First-principles data

monoclinic W3Ta3C5 (space group Cm)
functional: GGA-PBE
DOS within ~0.4 eV of EF: 0.386 states/eV per atom

tetragonal Co2SrP2(101) surface (space group I4/mmm), 7.1 Å film
functional: r²SCAN
total magnetic moment per atom: 0.0 μB/atom

rhombohedral ordered LiMg0.5Zn0.5Ag2 (space group R-3m), neutral Mg on the Li site, 32-atom cell
functional: r²SCAN
DOS within ~0.4 eV of EF: 0.278 states/eV per atom

GaAs(110) surface, 4.0 Å film
functional: HSE06@PBE
ionization potential (IP): 5.6 eV
expt.: ionisation energy 5.4 eV (single crystal, (110) face, cleaved surface, photoelectric yield spectra)

glaserite-type K1.5Na0.5CrO4, Sr-for-K substitution (14-fold site), 1 in 6
functional: GGA-PBE
calculated max. energy gap near EF: 2.725 eV
calculated electronic gap between occupied and empty levels: 0.000 eV

monoclinic ordered Ga0.6Al0.4P0.2Sb0.8 (space group Cm)
functional: r²SCAN
remark: doubtful: it includes the strain energy of another functional's geometry
formation energy per atom: -0.3 eV per atom

trigonal Ti3CN2(10-10) surface (space group P-3m1), 7.9 Å film
functional: GGA-PBE
E_vac − EF: 3.9 eV

MoSi2-type Al2Fe(110) surface, 10.5 Å film
functional: GGA-PBEsol
remark: doubtful
E_vac − EF: 4.5 eV

TiGeSi (space group C2/c), (001) surface, 4.3 Å film
functional: GGA-PBE
DOS within ~0.2 eV of EF: 0.751 states/eV per atom

rhombohedral CdPbSeTe(11-20) surface (space group R3m), 8.5 Å film
functional: GGA-PBE
ionization potential (IP): 4.8 eV

Nb2W3 (space group I4/mmm)
functional: rev-vdW-DF2
DOS within ~0.4 eV of EF: 0.554 states/eV per atom

Cu2GaAlO4 (space group C2/m), neutral O vacancy (next to 3 Al and 1 Cu), under +2.4% of biaxial strain in the (10-10) plane, 32-atom cell
functional: HSE03
calculated max. energy gap near EF: 1.893 eV
calculated electronic gap between occupied and empty levels: 1.893 eV
expt.: undoped CuAl0.5Ga0.5O2 (alloy, R-3m): band gap 2.84 eV (optical absorption)

GeSiO4 (space group P2/c)
functional: GGA-PBE
calculated max. energy gap near EF: 2.909 eV
calculated electronic gap between occupied and empty levels: 2.909 eV

orthorhombic ordered AlP0.25As0.75 (space group Pmm2), C-for-P substitution, under -2.4% of biaxial strain in the (001) plane, 1 in 4
functional: GGA-PBEsol
ΔE_sub: 2.1 eV

2H-ScCuO2 (space group P63/mmc), neutral Cu vacancy, 32-atom cell
functional: GGA-PBE
remark: doubtful
M_tot per cell: 0.474 μB
highest spin moment of any atom: 0.136 μB

orthorhombic ordered Ga0.6Al0.4Sb(100) surface (space group Imm2), 4.3 Å film
functional: r²SCAN
EA: 3.8 eV